{"compound": "LaCO", "space_group": "C2/m", "method": "r2SCANh", "volume [Å³ per atom]": 17.2}
{"compound": "ZrRh₂Au", "space_group": "Fm3̄m", "method": "r2SCAN", "volume [Å³ per atom]": 16.4}
{"compound": "HfTi₂C₃", "space_group": "Immm", "method": "r2SCAN", "volume [Å³ per atom]": 11.0}
{"compound": "SrZnSbF", "space_group": "P4/nmm", "method": "r2SCAN+rVV10", "volume [Å³ per atom]": 21.4}
{"compound": "MgAg₃Sn", "space_group": "P2₁/m", "method": "r2SCAN", "volume [Å³ per atom]": 18.8}
{"compound": "Ge₅SbTe₇", "space_group": "Cm", "method": "r2SCAN+rVV10", "volume [Å³ per atom]": 28.1}
{"compound": "SrMg₂Sb₂", "space_group": "P3̄m1", "lab value": "volume 29.96 Å³/atom (diffraction)", "method": "HSE06", "volume [Å³ per atom]": 30.3}
{"compound": "La₄O₄S₃", "space_group": "Amm2", "method": "r2SCAN", "volume [Å³ per atom]": 20.1}
{"compound": "Pb₂MgUO₆", "space_group": "P2₁/c", "method": "r2SCAN", "volume [Å³ per atom]": 14.1}
{"compound": "hexagonal Mn5Si3", "space_group": "P63/mcm", "lab value": "volume 12.38 Å³/atom (diffraction)", "method": "r2SCAN", "volume [Å³ per atom]": 12.7}
{"compound": "RbLuZnSe3", "space_group": "Cmcm", "method": "r2SCANh", "volume [Å³ per atom]": 28.0}
{"compound": "Ac₂Hg₅", "space_group": "Ibam", "method": "r2SCAN", "volume [Å³ per atom]": 28.8}
{"compound": "Cd₂ZnSe₃", "space_group": "Imm2", "method": "HSE06", "volume [Å³ per atom]": 26.9}
{"compound": "Ag₅Ga", "space_group": "C2/m", "method": "OFR2", "volume [Å³ per atom]": 16.6}
{"compound": "ZnNb₂SbTe₃", "space_group": "Pm", "method": "r2SCAN+rVV10", "volume [Å³ per atom]": 24.9}
{"compound": "Cu2SiTe3", "space_group": "Cmc21", "method": "r2SCAN+rVV10", "volume [Å³ per atom]": 25.6}
{"compound": "BaCu2Se2", "space_group": "Pnma", "lab value": "volume 21.78 Å³/atom (diffraction)", "method": "r2SCAN+rVV10", "volume [Å³ per atom]": 21.3}
{"compound": "dititanium nitride (Ti₂N)", "space_group": "P4/nmm", "lab value": "Ti2N (I41/amd): volume 12.58 Å³/atom (diffraction)", "method": "r2SCAN", "volume [Å³ per atom]": 12.2}
{"compound": "SrAu₄Zn₆", "space_group": "P6̄m2", "method": "r2SCAN", "volume [Å³ per atom]": 18.2}
{"compound": "La₄ZnTe₃", "space_group": "Cmmm", "method": "r2SCAN+rVV10", "volume [Å³ per atom]": 33.0}
{"compound": "Tb5ZnTe4", "space_group": "C2/m", "method": "r2SCAN+rVV10", "volume [Å³ per atom]": 28.5}
{"compound": "D024 ZrPt3", "space_group": "P63/mmc", "lab value": "ZrPt3 (Pm-3m): volume 15.88 Å³/atom (diffraction)", "method": "r2SCAN", "volume [Å³ per atom]": 16.3}
{"compound": "Ca3Ni2Sn7", "space_group": "Cmmm", "method": "r2SCAN+rVV10", "volume [Å³ per atom]": 23.8}
{"compound": "BeZnGe₂Sb₄", "space_group": "I4̄2m", "method": "HSE06", "volume [Å³ per atom]": 26.8}